First-principles data

With RPBE against the same mixture, we obtain for hexagonal Al2PdMg6 (P-62m, #189) (compare: mixture) a RPBE formation energy with respect to the mixture of competing phases of 49 meV per atom.

When AlO(OH) (Pmn21) is measured, the volume is 7.05 Å³/atom (diffraction). Calculations on delta-aluminum oxyhydroxide (Pmn2_1, #31) with optB86b-vdW yield a cell volume per atom of 7.2 A^3/atom.

Calculations on tetragonal Pt2CaGe2 (P4/nmm, #129) with GGA-PBEsol yield a formation energy of -0.80 eV/atom.

Calculations on monoclinic Bi3LaS6 (P2_1/c, #14) with r2SCAN+rVV10 yield a lowest zone-center optical phonon frequency of 31 1/cm, a highest optical phonon frequency for q → 0 including the nonanalytic term of 307 1/cm and a mean wavenumber of the polar vibrational modes of 88 1/cm.